Computed values

Q: What does DFT (PBE) give for beta-tin-type InSb (I-4m2)?
A: The density of states at the Fermi energy is 0.426 states/eV per atom and the ⟨v_F⟩ is 11.51 10⁵ m/s.

Q: What does DFT (PBE) give for hexagonal silicon carbide (SiC) (#194)?
A: The mean density of states in a window of roughly ±0.2 eV centred on E_F is 0.117 states/eV per atom.

Q: What does PET-MAD-S 1.6 (machine-learned potential) give for the (001) surface of orthorhombic bismuth(III) phosphate (BiPO₄) (#63) (7.2 Å thin film)?
A: The surface formation energy is 0.38 J/m².

Q: What does r2SCAN meta-GGA give for a (100)-oriented tetragonal Hf₃Si₂ surface (#127) (3.5 Å thin film)?
A: The WF is 3.84 eV.

Task: estimate the DFT (PBEsol) result for a substitutional In impurity at the Sn site (3-fold site) in rhombohedral Sn₂CGe (#160) (substitution level 1/14).
Answer: lattice constant a 3.874 Å, lattice constant c 19.96 Å, avg. dopant–NN distance (3 neighbors) 2.360 Å and relative change in volume per atom -0.753 %

Q: What does RPBE give for a substitutional B impurity at the Si site in trigonal TaSiC₂ (#156) (dopant: B, 25%)?
A: The mean density of states in a window of roughly ±0.4 eV centred on E_F is 0.367 states/eV per atom.

Q: What does DFT-LDA give for tetragonal Cs₂CdCl₂F₂ (#139)?
A: The conduction-band effective mass is 0.51 m_e.

Q: What does DFT (PBEsol) give for monoclinic InGa₃N₃As (#8)?
A: The D_calc is 5.552 g/cm3, the average nearest-neighbour interatomic distance is 1.997 Å, the lattice constant a is 12.98 Å, the unit cell dimension b is 3.340 Å, the lattice constant c is 6.713 Å and the ∠(a, c) of the conventional cell is 115.0 °.

Q: What does HSE06@PBE give for a neutral Ga-on-Al antisite defect in rhombohedral ordered In₀.₅GaAl₀.₅O₃ (#146) (40-atom simulation cell)?
A: The calculated widest band gap in the vicinity of the Fermi level is 3.931 eV and the calculated highest occupied to lowest unoccupied eigenvalue gap is 3.931 eV.

Measurements on bulk GeO2 (rutile, P42/mnm) find a band gap of 4.68 eV (10 K, optical absorption).
Task: estimate the HSE06@PBE result for a (001)-oriented alpha-cristobalite germania surface (5.4 Å thin film).
Answer: calculated VBM–CBM gap 3.81 eV

Q: What does DFT-LDA give for a two-dimensional (2D) nanosheet of trigonal bismuth telluride iodide (BiTeI) (#156) (layer count 3) (remark: doubtful)?
A: The E_vac − E_VBM is 4.82 eV.

Task: estimate the DFT-LDA result for a neutral N vacancy (site 7 of 8) in SiGe5N8 (Pm) (28-atom cell) (remark: doubtful).
Answer: total spin magnetic moment of the cell 0.122 μB and highest spin magnetic moment among all atomic sites 0.036 μB

Q: What does SevenNet-l3i5 (machine-learned potential) give for monoclinic MgCdZn₄O₆ (#8)?
A: The modulus of rigidity (Hill average) is 34.80 GPa, the aggregate Young's modulus Y (VRH) is 95.19 GPa, the maximum zone-centre vibrational frequency of the computational cell is 551.9 1/cm and the mixing enthalpy with respect to Cm MgZn₂O₃ and Cm CdZn₂O₃ is -0.192 meV per atom.

Q: What does r²SCAN0 give for trigonal Cu₂ScGaO₄ (#164)?
A: The calculated widest band gap in the vicinity of the Fermi level is 3.377 eV and the calculated highest occupied to lowest unoccupied eigenvalue gap is 3.377 eV.

Q: What does revPBE give for monoclinic ordered Ta₀.₅Nb₀.₅P (#8)?
A: The mean density of states in a window of roughly ±0.4 eV centred on E_F is 0.222 states/eV per atom.

Q: What does DFT-LDA give for a neutral Si-on-Ru antisite defect in rhombohedral RuPdSi₄ (#166) (24-atom simulation cell, with respect to the elemental phases) (remark: doubtful: it includes the strain energy of another functional's geometry)?
A: The formation energy is 1.60 eV.

Q: What does DFT (PBEsol) give for a (010)-oriented monoclinic ordered Sc₀.₅Al₀.₅N surface (#12) (7.6 Å thin film)?
A: The average nearest-neighbour interatomic distance is 2.019 Å, the slab thickness between the outermost nuclei is 6.067 Å and the minimum interatomic distance is 1.920 Å.

Q: What does DFT (PBEsol) give for a neutral C vacancy (site 1 of 2) in trigonal Si₂CGe (#156) (32-atom simulation cell)?
A: The mean density of states in a window of roughly ±0.4 eV centred on E_F is 0.173 states/eV per atom.

Q: What does WC give for tetragonal TiNiSi₂ (#123)?
A: The ΔH_f is -0.56 eV atom⁻¹.

Q: What does PW91 give for rhombohedral TaGe₂Sb (#160) (remark: doubtful: it includes the strain energy of another functional's geometry)?
A: The ΔH_f is 0.24 eV atom⁻¹.

Task: estimate the DFT-LDA result for NbNiAl2 (I-4m2).
Answer: mean density of states in a window of roughly ±0.2 eV centred on E_F 0.870 states/eV per atom and ⟨v_F⟩ 2.983 10⁵ m/s

Task: estimate the DFT (PBEsol) result for a (110)-oriented tetragonal YSc₄N₅ surface (#87) (15.3 Å thin film).
Answer: surface formation energy 1.97 J/m²

Task: estimate the DFT (PBE) result for a substitutional Li impurity at the Ni site (site 1 of 2) in rhombohedral ordered NiZr₀.₅Ti₀.₅O₃ (#146) (substitution level 1/8) (remark: doubtful).
Answer: total spin magnetic moment of the cell 13 μB

Task: estimate the PBE+rVV10L result for a two-dimensional (2D) nanosheet of trigonal YMoSe₃ (#156) (1-layer-thick film) (remark: doubtful: it includes the strain energy of another functional's geometry).
Answer: ΔH_f -0.70 eV atom⁻¹

Q: What does r2SCAN meta-GGA give for a substitutional Te impurity at the As site (site 1 of 2) in monoclinic ordered In₀.₅Al₀.₅As₀.₂₅Sb₀.₇₅ (#6) (substitution level 1/4)?
A: The lattice constant a is 8.953 Å, the unit cell dimension b is 4.456 Å, the lattice constant c is 12.50 Å, the avg. dopant–NN distance (4 neighbors) is 2.853 Å and the relative change in volume per atom is 2.490 %.

Q: What does PET-MAD-S 1.6 (machine-learned potential) give for orthorhombic Mg₃Cu₅ (#38)?
A: The lowest zone-centre optic mode frequency (negative when imaginary) is 96.47 1/cm.

Q: What does DFT (PBEsol) give for hexagonal AlVC₂ (#186) (remark: doubtful)?
A: The relative permittivity ε_r (electronic contribution, averaged over directions) is 18.41.

Q: What does PET-MAD-S 1.6 (machine-learned potential) give for a neutral W vacancy in hexagonal WSi2 (P6222) (27-atom cell, W-rich)?
A: The formation energy is 2.11 eV.

Task: estimate the DFT (PBEsol) result for a (11-20)-oriented rhombohedral CoPtSi₄ surface (#166) (7.8 Å thin film).
Answer: mean density of states in a window of roughly ±0.2 eV centred on E_F 0.423 states/eV per atom

Q: What does DFT (PBE) give for hexagonal Zr₆CoGa₂ (#189) (remark: doubtful: it includes the strain energy of another functional's geometry)?
A: The ΔH_f is -0.41 eV atom⁻¹.

Task: estimate the CHGNet 0.3.0+D3(BJ) (machine-learned potential) result for the (100) surface of tetragonal hafnium silicon selenide (HfSiSe) (#129) (8.9 Å thin film).
Answer: surface formation energy 1.49 J/m²

Task: estimate the PBEsol+D3 result for a neutral Cs vacancy in tetragonal cesium hydrogen difluoride (32-atom simulation cell, with respect to the elemental phases).
Answer: formation energy 7.32 eV